Computed values

Formula; Space group; Method; V/N [Å³/atom]; experiment
AlN; Fm-3m; DFT-r2SCAN; 8.3; AlN (P63mc): volume = 10.43 Å³/atom (diffraction)
HfTi₃O₈; #1; GFN1-xTB (tight binding); 11.0; -
Zn5S4Se; R3m; DFT-PBEsol; 19.9; -
NaMoSO; #160; DFT-PBEsol; 13.4; -
MgSc₃In₃HfO₁₂; #5; DFT-PBE; 14.8; -
HfTiN2Cl2; P21/m; optB88-vdW; 18.0; -
Si₄Ge₃Sn; #156; MACE-MPA-0 (machine-learned potential); 23.3; -
SnSi3GeC5; C2221; DFT-r2SCAN; 11.7; -
Zr₄CN₃; #221; SevenNet-0 (machine-learned potential); 12.5; -
B2 BeNi; -; SevenNet-0 (machine-learned potential); 8.8; -
GaAl₂B₃As₆; #8; DFT-PBE; 18.4; -
Mg2ZnIn; Imm2; DFT-PBE; 21.5; -